Simulation summary

AM05 run on tetragonal TmAu2 (I4/mmm) finished: formation energy from the elements = -0.89 eV atom⁻¹
revPBE run on brucite (Mg(OH)2) finished: formation energy from the elements = -1.60 eV atom⁻¹; vs measured: formation enthalpy -1.9167 eV/atom (298 K)
vdW-DF2 run on orthorhombic Cs2MgSn3Se8 (P2_12_12_1) finished: formation energy from the elements = -0.78 eV atom⁻¹
r2SCAN meta-GGA run on CrOCl (Pmmn) finished: formation energy from the elements = -2.02 eV atom⁻¹; vs measured: formation enthalpy -566.47 kJ/mol (298 K)
revPBE run on orthorhombic ZrPd (Cmcm) finished: formation energy from the elements = -0.65 eV atom⁻¹; vs measured: ZrPd (Cm): formation enthalpy -0.6353 eV/atom (high-temperature mixing calorimetry at 1400 K)
PET-OMat (a learned potential that was trained on PBE), at its own relaxed structure and not DFT's run on C40 TaSi2 finished: formation energy from the elements = -0.47 eV atom⁻¹; vs measured: formation enthalpy -27.9 kcal/mol, or -0.403 eV/atom (298 K)
RPA run on TbB2 (P6/mmm), on the r2SCAN structure finished: formation energy from the elements = -0.65 eV atom⁻¹
DFT-LDA run on L12 CrPt3 (Pm-3m) finished: formation energy from the elements = -0.19 eV atom⁻¹
revTPSS run on ZnSeO3 (Pbca) finished: formation energy from the elements = -1.03 eV atom⁻¹; vs measured: ZnSeO3 (α): formation enthalpy -636.8 kJ/mol (298 K, approximate, derived from dissolution enthalpy, acid solution calorimetry)
PBE+D3 run on tetragonal Li2PbGeS4 (I-42m) finished: formation energy from the elements = -0.89 eV atom⁻¹
RPBE run on monoclinic La2O2(SO4) (C2/c) finished: formation energy from the elements = -2.53 eV atom⁻¹
DFT (PBEsol) run on half-Heusler HoNiSb finished: formation energy from the elements = -0.95 eV atom⁻¹
BLYP run on Cs3As (P63cm) finished: formation energy from the elements = -0.30 eV atom⁻¹
HSEsol run on cubic Gd3Ga5O12 (Ia-3d) finished: formation energy from the elements = -2.72 eV atom⁻¹
r2SCAN0 run on Cr2O3 (R-3c) finished: formation energy from the elements = -2.61 eV atom⁻¹; vs measured: formation enthalpy -1140 kJ/mol
RPA run on trigonal Na2SO3 (P-3), using the r²SCAN-relaxed structure finished: formation energy from the elements = -1.85 eV atom⁻¹; vs measured: formation enthalpy -1100.8 kJ/mol (298 K)